DFT results

NaCl-type calcium monoselenide(110) surface, 6.3 Å film by DFT (PBE) -> computed band-gap energy 1.18 eV [observed: bulk CaSe (NaCl type, Fm-3m): band gap = 3.85 eV (single crystal, 2 K, indirect, X conduction band to Gamma valence band)]
ordered In0.5Ga0.5Se (space group P63mc), freestanding sheet, 4 layers by HSE06@PBE -> computed band-gap energy 1.24 eV
LuS (space group P63/mmc), (10-10) surface, 9.4 Å film by BLYP -> computed band-gap energy 0.00 eV
TlAlSe2 (space group I4/mcm) by GW (G₀W₀@PBEsol) -> computed band-gap energy 1.07 eV
Al5Ni4Co(110) surface (space group P4/mmm), 8.0 Å film by DFT (PBEsol) -> computed band-gap energy 0.00 eV
ScAl2In3N6 (space group P2/m) by B3LYP -> computed band-gap energy 2.48 eV
titania(010) surface (space group Pnma), 3.8 Å film by HSE06 hybrid DFT -> computed band-gap energy 5.21 eV [observed: bulk TiO2 (anatase, I41/amd): band gap = 3.2 eV]
AuO2 (space group I41/amd), (001) surface, 11.8 Å film by PBE+D3(BJ) -> computed band-gap energy 0.00 eV
Mo3TaN4, (10-10)-cut slab, about 7 Å thick, with As for the outermost N by DFT (PBEsol) -> computed band-gap energy 0.00 eV
In2Ga2AsN3 (space group Fmm2) by revPBE -> computed band-gap energy 0.00 eV
In2Ga2As3Sb (space group R3m), (11-20) surface, 10.6 Å film by r2SCAN meta-GGA -> computed band-gap energy 0.97 eV
Ga2AlSb3 (space group Imm2), (100) surface, 4.3 Å film by DFT (PBEsol) -> computed band-gap energy 1.08 eV
indium(II) sulfide (space group C2/m), freestanding sheet, 3 layers by HSE06@PBE -> computed band-gap energy 2.56 eV [observed: bulk InS (β, orthorhombic, Pnnm): band gap = 2.07 eV (indirect)]
R-niobia(110) surface, 3.7 Å film by DFT (PBEsol) -> computed band-gap energy 2.69 eV [observed: Nb2O5 (phase not stated): band gap = 3.4 eV (n-type)]
PbFCl-type BaFCl(100) surface, 11.1 Å film by vdW-DF-cx -> computed band-gap energy 5.56 eV
SnMg4GeSi2N8 (space group P1) by HSE06@PBE -> computed band-gap energy 4.14 eV